* In2PAs (space group Pm), Pm order with 56% unlike pairs: PET-OMAD-S (machine-learned potential) cell volume per atom 26.8 Å^3/atom
* Ba2YTi3O8 (space group P4/mmm): PBE cell volume per atom 13.1 Å^3/atom
* Ge3Si5 (space group No. 25), +3% biaxial strain in the (001) plane, other dimensions held: GFN1-xTB (tight binding) strain energy E_s 20.59 meV/atom, ⟨σ_∥⟩ (tension positive) 4.375 GPa
* GeBi3SbTe7 (space group No. 156), +2.4% uniaxial strain along [11-20], other dimensions held: rev-vdW-DF2 (remark: doubtful: the gap is so narrow that the bands may be inverted) directionally averaged hole effective mass (harmonic mean) 0.087 m₀
* Sn5STe4 (space group No. 139), +1% biaxial strain in the (001) plane, other dimensions held: PBE strain energy E_s 2.201 meV/atom, ⟨σ_∥⟩ (tension positive) 1.108 GPa
* Pt3Al7 (space group No. 229), -3% biaxial strain in the (110) plane, other dimensions held: LDA average nearest-neighbour interatomic distance 2.477 Å, shortest Pt nearest-neighbour distance 2.464 Å, distance from platinum to the furthest atom in its first coordination sphere 2.722 Å
* ReAg (space group No. 221): PET-OMat-S (machine-learned potential) formation energy from the elements 1.20 eV/atom
* Al4TeSe2S (space group P3m1): PBE+D3(BJ) (remark: doubtful) one-third of the trace of the high-frequency dielectric tensor 7.079
* InGa6AlN8 (space group Pm), -1% biaxial strain in the (010) plane: PBEsol cell volume per atom 11.6 Å^3/atom
* ZrGeO4 (space group No. 115): WC cell volume per atom 10.7 Å^3/atom [measured: ZrGeO4 (I41/a): volume = 10.41 Å³/atom (diffraction)]
* VCrB7C (space group Pm), +2.25% biaxial strain in the (001) plane: MACE-MPA-0 (machine-learned potential) strain energy E_s 12.69 meV/atom, ⟨σ_∥⟩ (tension positive) 11.43 GPa
* HfVCSi (space group No. 160): revTPSS density of states within about 0.2 eV of the Fermi energy 0.579 states/eV per atom, mean magnitude of the group velocity on the Fermi surface 3.287 10⁵ m/s, spin polarization near E_F 0.99 %, largest local magnetic moment (spin contribution) 0.494 μB
* ZrRuSi (space group No. 189): r2SCAN formation energy from the elements -1.00 eV/atom
* Sc2Sb2S3Te3 (space group No. 8): LDA CBM effective mass 2.86 m₀
* NaSbTe2 (space group R-3m): LAK ΔE (vs. P3m1 phase) -34.47 meV/atom
* ZnSnO2 (space group No. 99): MS2 (remark: doubtful) directionally averaged hole effective mass (harmonic mean) 1.659 m₀
* Re2VS4Se2, 2D sheet: PBEsol density of states within about 0.2 eV of the Fermi energy 0.406 states/eV per atom
* wurtzite BeSe (space group No. 186): PBEsol lowest Γ-point phonon frequency excluding acoustic modes (imaginary reported as negative) 94.86 cm⁻¹, one-third of the trace of the high-frequency dielectric tensor 6.122 [measured: BeSe (F-43m): electronic permittivity = 6.1]
* PtS2 (space group P-3m1), -1.6% uniaxial strain along [1-100]: LDA cell volume per atom 16.3 Å^3/atom [measured: unstrained PtS2 (P-3m1): volume = 18.26 Å³/atom (diffraction)]
* Li6CSe (space group P-6m2): PBEsol lattice parameter a 4.075 Å, mass per unit volume 2.074 g/cm3, average nearest-neighbour interatomic distance 2.193 Å
* Ge2Mn2O5 (space group No. 164): PBE+U magnetization M 0.71 μB/atom
* LaYAl2O6 (space group No. 155), +1% uniaxial strain along [0001]: r2SCAN mean transverse strain ε_trans -0.176 %
* ZrCoAs (space group No. 216): PBEsol directionally averaged hole effective mass (harmonic mean) 1.198 m₀, G_VRH 88.99 GPa, Hill Young's modulus E_H 226.9 GPa, elastic tensor component C11 299.8 GPa, elastic tensor component C12 102.0 GPa
* PdNi2ZnSb4 (space group No. 10), +3% biaxial strain in the (100) plane: PBE density of states within about 0.2 eV of the Fermi energy 0.442 states/eV per atom, strain energy E_s 17.15 meV/atom, ⟨σ_∥⟩ (tension positive) 4.501 GPa